Task: estimate the HSE result for AlHfZn (space group I4mm) (on the lattice of MgHfZn).
Answer: computed E_gap 0.00 eV

Q: What does OFR2 give for MgY3O (space group Pm-3m)?
A: The computed E_gap is 0.00 eV.

Task: estimate the HSE result for Al4TeS5 (space group P1).
Answer: computed E_gap 2.60 eV

Q: What does HSE give for In3AlPAs3 (space group Pmm2, orthorhombic)?
A: The computed E_gap is 1.03 eV.

Q: What does r²SCAN give for Sn4S6TeSe (space group P3m1, trigonal)?
A: The computed E_gap is 0.99 eV.

Q: What does HSE give for Mn2RuSi (space group F-43m)?
A: The computed E_gap is 0.00 eV.

Task: estimate the GGA-PBEsol result for HfTiOS (space group P-3m1).
Answer: computed E_gap 0.00 eV

Experiment gives Ba3Lu4O9 (R3) a band gap of 5.64 eV (powder, diffuse reflectance).
Q: What does GGA-PBEsol give for Ba3Lu4O9 (space group R3, rhombohedral)?
A: The computed E_gap is 3.42 eV.